[r2SCAN+rVV10] In7CrAs8S32 (C2) (remark: the magnetic order is undecided): largest atomic moment = 2.59 μB, magnetisation = 0.03 T, lead of parallel spins over the best other order = 0.0 meV per magnetic atom
[B3LYP] Ba7ScW8O32 (P1) (remark: the magnetic order is undecided): largest atomic moment = 0.51 μB, magnetisation = 0.01 T
[r2SCAN+rVV10] Se1 Te1 V1 (No. 160) (remark: the magnetic order is undecided): largest atomic moment = 1.08 μB, magnetisation = 0.17 T, size of the spin polarisation at Fermi level = 99 %, lead of parallel spins over the best other order = 0.0 meV per magnetic atom
[DFT (r2SCAN)] YbIrSb (Pnma) (remark: the magnetic order is undecided): largest atomic moment = 0.28 μB, magnetisation = 0.05 T, size of the spin polarisation at Fermi level = 64 %, lead of parallel spins over the best other order = 0.0 meV per magnetic atom
[DFT (r2SCAN)] Ga2 Mn3 O8 (No. 12): largest atomic moment = 3.20 μB, magnetisation = 0.00 T, lead of parallel spins over the best other order = -27 meV per magnetic atom
[hybrid DFT (HSE06)] Bi4CrSi5O18 (Pm) (remark: the magnetic order is undecided): largest atomic moment = 1.51 μB, magnetisation = 0.06 T, lead of parallel spins over the best other order = 0.0 meV per magnetic atom
[r2SCAN+U] LiCoPO4 (lithium cobalt phosphate) (No. 62): largest atomic moment = 2.62 μB, magnetisation = 0.00 T, lead of parallel spins over the best other order = -9 meV per magnetic atom; vs lab value: ordered moment 3.35 μB (olivine, for Co), saturation moment per atom 0.5143 μB (olivine, orthorhombic, along b, pulsed-field magnetization)
[r2SCAN+rVV10] As8 Cd7 Sb8 Sn8 Ta1 (No. 1): largest atomic moment = 0.61 μB, magnetisation = 0.00 T, size of the spin polarisation at Fermi level = 0.00 %, lead of parallel spins over the best other order = -5 meV per magnetic atom
[r2SCAN+rVV10] F5 Ga1 Mn1 (No. 15): largest atomic moment = 4.15 μB, magnetisation = 0.00 T, lead of parallel spins over the best other order = -5 meV per magnetic atom
[DFT (r2SCAN)] Co1 Fe1 V2 Zr2 (No. 12): largest atomic moment = 1.94 μB, magnetisation = 0.00 T, size of the spin polarisation at Fermi level = 0.00 %, lead of parallel spins over the best other order = -21 meV per magnetic atom
[DFT (r2SCAN)] Ag4 Eu1 Ga1 (No. 187): largest atomic moment = 6.88 μB, magnetisation = 0.66 T, size of the spin polarisation at Fermi level = 24 %, lead of parallel spins over the best other order = 5 meV per magnetic atom
[DFT (r2SCAN)] Co5 Fe2 Ni5 (No. 123): largest atomic moment = 2.96 μB, magnetisation = 1.67 T, size of the spin polarisation at Fermi level = 60 %, lead of parallel spins over the best other order = 86 meV per magnetic atom
[r2SCAN+rVV10] As1 Sc3 Te1 (No. 11) (remark: the magnetic order is undecided): largest atomic moment = 0.22 μB, magnetisation = 0.00 T, size of the spin polarisation at Fermi level = 0.00 %, lead of parallel spins over the best other order = -3 meV per magnetic atom
[DFT (r2SCAN)] Fe3 Ni1 (No. 123): largest atomic moment = 3.02 μB, magnetisation = 2.34 T, size of the spin polarisation at Fermi level = 64 %, lead of parallel spins over the best other order = 53 meV per magnetic atom
[r2SCAN+rVV10] CdI2-type iron(II) iodide (remark: the magnetic order is undecided): largest atomic moment = 3.54 μB, magnetisation = 0.00 T; vs lab value: ordered moment 3.7 μB (CdI2 type, for Fe)
[r2SCAN+U] Al7 Cu4 O16 Sb1 (No. 10) (remark: the magnetic order is undecided): largest atomic moment = 0.46 μB, magnetisation = 0.08 T, size of the spin polarisation at Fermi level = 100 %, lead of parallel spins over the best other order = -1 meV per magnetic atom